First-principles data

crystal	symmetry	case	measured	theory	remark	result
C7H4Cl2O	P21	+3% biaxial strain in the (001) plane	unstrained C7H4Cl2O (P21): volume = 12.56 Å³/atom (120 K, diffraction)	HSE06+D3	-	mean atomic volume 13.3 Å^3/atom
LiTiIrSi	F-43m	-	-	MACE-MPA-0 (machine-learned potential)	-	K_0 206 GPa
high-temperature hexagonal barium aluminate	-	+1.2% biaxial strain in the (0001) plane	-	optPBE-vdW	doubtful	harmonic average of the effective mass of holes over crystal directions 2.921 mₑ
NbV3Rh12	Im-3m	-	-	r2SCAN meta-GGA	-	mean atomic volume 13.8 Å^3/atom
Cr3AgSe8	C2/m	spins ferromagnetic	-	HSE06 hybrid DFT	-	magnetic moment 0.28 μB per atom
C23H11F5O2S2	P-1	at 1.5 GPa	-	HSE06+D3(BJ)	doubtful: the cell isn't fully relaxed	wavenumber of the lowest-lying optical phonon at the Brillouin zone centre (negative if imaginary) 36.01 1/cm
Ti3Ag2Al	P4/mmm	-	-	PET-OMat-S (machine-learned potential)	-	G_Hill 43.82 GPa; Hill-averaged Young's modulus 115.4 GPa; elastic stiffness coefficient c11 141.7 GPa; elastic stiffness coefficient c12 77.79 GPa; elastic stiffness coefficient c13 89.42 GPa; elastic stiffness coefficient c33 154.0 GPa
2H-YCuO2	P63/mmc	-1.5% biaxial strain in the (0001) plane	-	HSE06 hybrid DFT	-	energy at which optical absorption first reaches 10 per micrometre 4.204 eV; reflectance at 589 nm 11.29 %; refractive index at 589 nm 2.012; optical constant k at λ = 589 nm 0.000; refractive index at 193 nm 1.647; optical constant k at λ = 193 nm 0.670
YZnSn	P63/mmc	+1% biaxial strain in the (0001) plane	-	r2SCAN meta-GGA	-	density of states within about 0.2 eV of the Fermi energy 0.443 states/eV per atom; half-trace of the in-plane stress tensor (compression negative) 1.190 GPa
PtHgF6	R-3	-0.8% uniaxial strain along [0001]	-	HSE06 hybrid DFT	-	calculated VBM–CBM gap 3.68 eV
Cs3SF	Pm-3m	-	-	DSH	-	optical constant k at λ = 589 nm 0.000
ZrIr2Si	Cmcm	-	-	PET-OMat-S (machine-learned potential)	-	mean atomic volume 15.7 Å^3/atom